[DFT-r2SCAN] Au1 Rb1 Te1 (space group P6₃/mmc): volume per atom = 33.9 Å³/atom [observed: volume = 32.81 Å³/atom (diffraction)]
[PET-OMat-S (machine-learned potential)] Ca1 Co1 Sb2 (space group P4/nmm): volume per atom = 23.8 Å³/atom
[EAM (force field)] Mo1 Ni3 (space group P6₃/mmc): volume per atom = 11.9 Å³/atom [observed: Mo1 Ni3 (Pmmn): volume = 11.90 Å³/atom (diffraction)]
[DFT-HSE06] K5 Li3 O4 (space group P4̄3m): volume per atom = 17.6 Å³/atom